Computed values

## germanium oxide (Ima2)
hybrid DFT (HSE06) results
c-axis lattice parameter: 5.167 angstrom

## ScHf2Ga9 (P4/mmm), neutral Ga-on-Sc antisite, 48-atom cell, from the pure elements
r2SCAN+D3(BJ)-ATM results
ΔE_f: 3.53 eV

## SbAsTe3 (Pnma), 2D sheet, 1 layer
HSE06+D3 results
calculated E_g: 1.10 eV

## V2Cr2GaSe8 (Imm2)
DFT (r2SCAN) results
largest atomic spin magnetic moment: 2.988 μ_B

## Fr5HF4 (001) surface (I4/m), 9.2 Å film
r2SCAN+D4 results
E_vac − E_CBM: 0.39 eV

## Li3In2 (10-11) surface (R-3m), 7.8 Å film
DFT (PBEsol) results
⟨d_NN⟩: 2.872 angstrom
extent of the slab's atomic coordinates along the surface normal: 7.534 angstrom
min. internuclear distance: 2.794 angstrom

## Ge2BiSb3Te8 (Cm), neutral Sb interstitial, 42-atom cell, from the pure elements
hybrid DFT (HSE06) results
remark: doubtful: it includes the strain energy of another functional's geometry
ΔE_f: 2.43 eV

## ScVO4 (Cmcm)
r2SCANh results
calculated E_g: 4.37 eV
measured: ScVO4 (I41/amd): optical gap = 3.49 eV (77 K, lowest band of the luminescence excitation spectrum)